Calculated properties

Task: estimate the DD-r2SCANH with spin-orbit coupling result for SrIF (P4/nmm).
Answer: calculated band gap 6.55 eV

Task: estimate the a hybrid's calculation of manganese's light (HSE06 ΔSCF on r2SCAN+U's structure, scaled to measurement) result for tetragonal Ga<sub>2</sub>MgLa<sub>2</sub>O<sub>7</sub> (P-42<sub>1</sub>m) (ion: Mn2+).
Answer: E<sub>em</sub>(Mn²⁺) 2.17 eV

Task: estimate the r²SCAN result for cubic AcOF (F-43m).
Answer: mass density 8.25 g/cm3, energy above the lowest-energy combination of other phases 39 meV atom⁻¹ and E<sub>coh</sub> per atom 6.51 eV atom⁻¹
In experiments on AcOF (CaF2 type, Fm-3m), the density is 8.28 g/cm³ (X-ray density from lattice constants, X-ray diffraction).

Task: estimate the PBEsol result for Si: the Si(001) surface with 1 N and 3 H added, structure 36ee19.
Answer: energy relative to the starting structure -2.02 eV